First-principles data

| compound | symmetry | lab value | theory | result |
|---|---|---|---|---|
| Zn2CdCa2S5 | I-4m2 | - | HSE06 | calculated lowest direct bandgap 3.09 eV |
| CoLi4TeO6 | C2 | - | r2SCAN+U | calculated lowest direct bandgap 3.12 eV |
| YVO4 | I41/amd | optical gap = 4.0 eV (approximate absorption edge), density = 4.23 g/cm³ (single crystal, 300 K) | HSE06 | calculated lowest direct bandgap 4.59 eV; density 4.26 g/cm³; energy relative to the most stable decomposition products -201 meV/atom |
| orthorhombic TaBiO4 | - | TaBiO4 (P-1): band gap = 3.06 eV (powder, UV-vis diffuse reflectance) | HSE06 | calculated lowest direct bandgap 4.50 eV |